hexagonal AlN [P-6m2, no. 187] by LDA -> calculated band gap E_g 1.88 eV [experiment: AlN (adamantine, P63mc): band gap 6.2 eV (300 K)]
rhombohedral MgPb [R-3m, no. 166] by r2SCAN -> average volume per atom 26.1 A^3/atom
Nb6SnPb [Pm-3] by PBE (remark: doubtful) -> DOS near E_F (about ±0.4 eV) 1.067 states/eV per atom
triclinic Zn5CdW2N8 [P1, no. 1] by r2SCAN -> hole effective mass m_h* harmonically averaged over directions 1.395 m_e, mixing enthalpy with respect to Pmn21 Zn3WN4 and Pmn21 Cd3WN4 12.54 meV atom⁻¹
V [Im-3m], neutral H interstitial, 32-atom cell by PBE -> maximum displacement of a host atom from its unrelaxed position 0.089 Å
1T-HfS2 [P-3m1], sheet, 2 layers by HSE06@PBE -> calculated band gap E_g 2.16 eV [experiment: bulk HfS2 (1T layered, P-3m1): band gap 2.0 eV]
trigonal Ge5Si2C [P3m1, no. 156], (11-20)-oriented surface, 5.7 Å film by PBEsol -> workfunction 4.72 eV
rhombohedral GeS [R3m, no. 160], nanosheet, 1 layer by LDA (remark: doubtful) -> IP 6.70 eV [experiment: GeS (orthorhombic (GeS-type, Pnma)): ionisation energy 5.7 eV (photoemission)]